First-principles data

When TlCuAl₂O₄ (space group P6̄m2) is calculated with WC, the density of states within about 0.2 eV of the Fermi level is 0.166 states/eV per atom, the spin polarisation near the Fermi level is -39.22 % and the largest spin moment on one atom is 0.142 μB.
We ran DFT (PBEsol) on Li₃SbNi₂O₆ (space group C2/m) (ordered C2/m structure with 56% unlike-atom pairs) (remark: doubtful: it includes the strain energy of another functional's geometry) and found that its formation energy is -1.4 eV per atom.
When AgSn₂ (space group Fm3̄m) is calculated with r2SCAN meta-GGA (remark: doubtful), the density of states within about 0.2 eV of the Fermi level is 0.499 states/eV per atom and the mean Fermi velocity is 10.78 10⁵ m/s.
We ran DFT (PBE) on YAl3N4 (space group Cmmm) (+3% biaxial strain in the (001) plane, other dimensions held) and found that its energy relative to the unstrained cell is 28.65 meV/atom and its mean in-plane stress, positive in tension is 14.32 GPa.
When Sr2RuO4 (space group Fmmm) is calculated with r2SCAN meta-GGA, the density is 5.926 g/cm³, the mean distance to the nearest neighbour is 2.119 Å, the lattice constant a is 5.453 Å, the lattice constant b is 5.454 Å, the lattice constant c is 12.82 Å and the mean distance from the Ru site to its 6 nearest neighbours is 1.979 Å. In the lab, Sr2RuO4 (K2NiF4 type, I4/mmm) shows a density of 5.911 g/cm³.
We ran r2SCAN meta-GGA on GaAs (space group P6₃/mmc) (P = 4 GPa) and found that its density of states at the Fermi level is 0.362 states/eV per atom.
When stishovite (SiO2) (space group P42/mnm) is calculated with DFT-LDA, the theoretical band gap is 5.8 eV. Measurements on it find an optical gap of 8.75 eV (single crystal, 290 K, optical absorption threshold).
When Pb₃HgS₄ (space group R3̄m) is calculated with r2SCAN meta-GGA, the theoretical smallest direct gap is 0.805 eV.
We ran HSE06@PBE on In₂B₃N₅ (space group Fmm2) (P = 1 GPa) and found that its theoretical band gap is 2.9 eV.
We ran DFT (PBEsol) on HfZr₅N₆ (space group P2/m) ((001)-plane biaxial strain: -1.2%) and found that its volume is 12 Å³ per atom.
We ran DFT (PBE) on MgSc2ZrO6 (space group P21/c) and found that its hole mass (harmonic mean over directions) is 1.023 m_e.
We ran MACE-MPA-0 (machine-learned potential) on InGaP2 (space group P3m1) (+0.8% biaxial strain in the (0001) plane) (remark: without LO-TO splitting) and found that its highest zone-center phonon frequency is 335 cm⁻¹. In the lab, unstrained InGaP2 (alloy, F-43m) shows a highest zone-centre phonon of 372 cm⁻¹ (infrared transmission).
We ran DFT (PBE) on Ga₃ScO₆ (space group Cm) ((001)-plane biaxial strain: -1.2%) (remark: doubtful) and found that its hole mass (harmonic mean over directions) is 3.981 m_e.
We ran SevenNet-l3i5 (machine-learned potential) on Mg₃Zn₂S₃Se₂ (space group R3m) and found that its bulk modulus is 55 GPa.
We ran r2SCAN meta-GGA on TiOHCl (space group Pmm2) ((001)-plane biaxial strain: +1.6%) and found that its density of states within about 0.2 eV of the Fermi level is 0.115 states/eV per atom, its spin polarisation near the Fermi level is 47.18 % and its largest spin moment on one atom is 1.621 μB.
When LaYPt₄Ga₄ (space group P4mm) ((001)-plane biaxial strain: -1%) is calculated with DFT (PBEsol), the energy relative to the unstrained cell is 1.521 meV/atom and the mean in-plane stress, positive in tension is -1.455 GPa.
When W₂TiGeSi₅ (space group I4mm) ((001)-plane biaxial strain: +2%) is calculated with DFT (PBE), the density of states within about 0.2 eV of the Fermi level is 0.250 states/eV per atom.
We ran MS2 on rocksalt SiC (space group Fm3̄m) (remark: doubtful: it includes the strain energy of another functional's geometry) and found that its formation energy is 0.5 eV per atom. Measurements on SiC (phase not stated) find a formation enthalpy of -15 kcal/mol (298 K).
When Sc₃InN₄ (space group C2/m) (+2% (001) biaxial strain, out-of-plane dimension fixed) is calculated with SevenNet-0 (machine-learned potential), the energy relative to the unstrained cell is 12.48 meV/atom and the mean in-plane stress, positive in tension is 8.153 GPa.
When CdSnGe2O4 (space group I4mm) is calculated with DFT-LDA, the elastic constant C33 is 114.2 GPa, the elastic constant C44 is 29.07 GPa and the Poisson's ratio (Hill average) is 0.352.
When InBN₂ (space group P6̄2m) is calculated with DFT-LDA, the formation energy is -0.3 eV per atom.
We ran r2SCAN meta-GGA on Ca₂LaCP (space group P4mm) ((001)-plane biaxial strain: -1.5%) and found that its strain normal to the (001) plane is 1.589 %.
We ran DFT (PBEsol) on Ti₄Rh₅Ni (space group P4/mmm) and found that its density is 9.083 g/cm³, its mean distance to the nearest neighbour is 2.596 Å, its lattice constant a is 3.124 Å, its lattice constant c is 14.33 Å and its mean distance from the Rh site to its 14 nearest neighbours is 2.808 Å.
When ZrTa2Ge3 (space group P-3m1) is calculated with MACE-MPA-0 (machine-learned potential), the elastic constant C44 is 113.0 GPa.
When Ga7P5As2 (space group R3m) is calculated with DFT (PBE), the lattice constant a is 3.940 Å, the lattice constant c is 67.56 Å, the density is 4.347 g/cm³, the mean distance to the nearest neighbour is 2.395 Å, the shortest distance from P to its first shell of neighbours is 2.381 Å and the longest distance from P to its first shell of neighbours is 2.404 Å.
When BaAl₂TiO₆ (space group R32) is calculated with DFT (PBE), the density is 4.976 g/cm³, the mean distance to the nearest neighbour is 1.935 Å, the lattice constant a is 5.348 Å, the lattice constant c is 13.55 Å and the mean distance from the Ti site to its 3 nearest neighbours is 1.907 Å.
We ran r2SCAN meta-GGA on Ta5TiN3 (space group Cm) and found that its density is 13.97 g/cm³, its mean distance to the nearest neighbour is 2.132 Å, its lattice constant a is 5.257 Å, its lattice constant b is 9.176 Å, its lattice constant c is 4.900 Å and its β of the conventional cell is 90.78 °.
When Pt is calculated with GFN1-xTB (tight binding), the elastic constant C11 is 198.9 GPa, the elastic constant C12 is 189.3 GPa and the elastic constant C44 is -15.66 GPa. Measurements on it find a C11 of 358 GPa (fcc), a C12 of 250.7 GPa (fcc, 298 K) and a C44 of 76 GPa (fcc).
When SnSi₃C₄ (space group Amm2) is calculated with DFT (PBEsol), the theoretical smallest direct gap is 1.257 eV.
We ran CHGNet 0.3.0 (machine-learned potential) on a sheet of InGaS₂ (biaxially strained in plane by +3%) and found that its energy relative to the unstrained cell is 6.907 meV/atom and its mean in-plane stress, positive in tension is 1.122 N/m.
When Au4InGe (space group P-6m2) (on the lattice of Cu4InGe) is calculated with DFT (PBE), the density of states within about 0.2 eV of the Fermi level is 0.361 states/eV per atom.
We ran MACE-MPA-0 (machine-learned potential) on CoRhAl₂ (space group Imm2) and found that its bulk modulus is 196 GPa.